{"formula": "VMn2Fe", "sg": "Fm-3m", "xc": "OFR2", "largest atomic moment [μB]": 1.92, "magnetisation [T]": 0.94, "size of the spin polarisation at Fermi level [%]": 58}
{"formula": "Tc4ZrSc", "sg": "P-3m1", "xc": "DFT (r2SCAN)", "volume [Å³ per atom]": 16.9}
{"formula": "Al3Zr5N", "sg": "P63/mcm", "xc": "DFT (r2SCAN)", "formation energy [eV per atom]": -0.80}
{"formula": "Al28Cd3CrSb32", "sg": "P-43m", "xc": "r2SCAN+rVV10, at 300 K with vibrations", "volume at 300 K with vibrations by r2SCAN [Å³ per atom]": 29.70}
{"formula": "delafossite copper tantalum nitride", "xc": "hybrid DFT (HSE06)", "calculated band gap [eV]": 1.52, "expt.": "band gap 1.5 eV (delafossite, powder, diffuse reflectance)"}
{"formula": "HfMoTe2SeS", "sg": "P-3m1", "case": "temperature: 300, bands: hse06, doping: 20", "xc": "r2SCAN's bands fitted to HSE06's (with spin-orbit coupling)", "band gap of the bands used, in HSE06 with spin-orbit coupling, negative for an overlap [eV]": 0.09}
{"formula": "Ge3SiS8", "sg": "P-4", "xc": "DFT (r2SCAN)", "electronic permittivity": 5.23, "lowest optical vibration at Γ [cm⁻¹]": 74, "highest vibration at Γ, with the longitudinal shift [cm⁻¹]": 553, "largest principal static permittivity": 8.8}
{"formula": "VNbO5", "sg": "P4/n", "xc": "r2SCAN+U", "shear modulus [GPa]": 47, "Young's modulus [GPa]": 102}